First-principles data

BaAu2 [P6/mmm, hexagonal] by PBEsol (remark: doubtful) => density of states within about 0.2 eV of the Fermi level 0.320 states/eV per atom
Lu2TaNbO8 [P2, monoclinic] by MACE-MPA-0 (machine-learned potential) => volume 12.1 Å³/atom
MgPb, (100) surface slab, about 11 Å thick (on the ordered crystal's own axes) by PBEsol => lattice constant a 3.430 Å, lattice constant b 5.386 Å, mean distance to the nearest neighbour 3.131 Å, height between the outermost atoms 8.184 Å
Zn2AsBr [R3m, rhombohedral], two-dimensional crystal, 1 layer by optB88-vdW (remark: doubtful: it includes the strain energy of another functional's geometry) => formation energy -0.34 eV/atom
WGeSi [I4mm], neutral Ge-on-Si antisite, 27-atom cell by PBEsol => density of states within about 0.4 eV of the Fermi level 0.204 states/eV per atom
HfTiCSi [Pmn2_1, orthorhombic] by PBEsol => volume 13.5 Å³/atom
HfVN2 (11-20) [P-6m2, hexagonal], 7.3 Å film by PBE (remark: doubtful: it includes the strain energy of another functional's geometry) => surface energy 2.11 J/m2
Ga4P3As [Cm, monoclinic] by LDA => calculated band gap 1.32 eV [expt.: GaP0.75As0.25 (alloy, F-43m): band gap = 2.12 eV (300 K, indirect, single-crystal epitaxial film, optical measurement)]
HfSiC2 (11-20) [P3m1, trigonal], 5.0 Å film by PBEsol => electron affinity 3.27 eV
monoclinic LaTaO4 [P2_1/c, monoclinic] by PET-OMat-S (machine-learned potential) => volume 13.9 Å³/atom [expt.: volume = 13.58 Å³/atom (diffraction)]
GeSe2 [Fdd2, orthorhombic] by PBE => lattice constant a 11.73 Å, lattice constant b 24.15 Å, lattice constant c 8.594 Å, density 3.775 g/cm³, mean distance to the nearest neighbour 2.396 Å, shortest distance between two atoms 2.395 Å [expt.: GeSe2 (orthorhombic): density = 4.345 g/cm³]
ThCr2Si2-type BaZn2As2, neutral antisite arsenic on the zinc sublattice, 25-atom cell, from the pure elements by r2SCAN (remark: doubtful: it includes the strain energy of another functional's geometry) => formation energy 2.72 eV
Zn2SSe [P3m1], neutral Se vacancy (site 2 of 3), 36-atom cell by PBEsol => mean outward shift of the defect site's first shell of neighbours -0.345 Å, largest shift of a host atom 0.522 Å
Zn2SeTe [P3m1, trigonal] by PET-OMAD-S (machine-learned potential) => lowest optical phonon at the zone centre (negative if imaginary) 43.67 cm⁻¹
Ti6GaAl5 [C2/m, monoclinic] by PW91 (remark: doubtful: it includes the strain energy of another functional's geometry) => formation energy -0.41 eV/atom
AlInO3 (10-10) [P6_3/mmc, hexagonal], 8.5 Å film by HSE06@PBE => calculated smallest direct gap 3.136 eV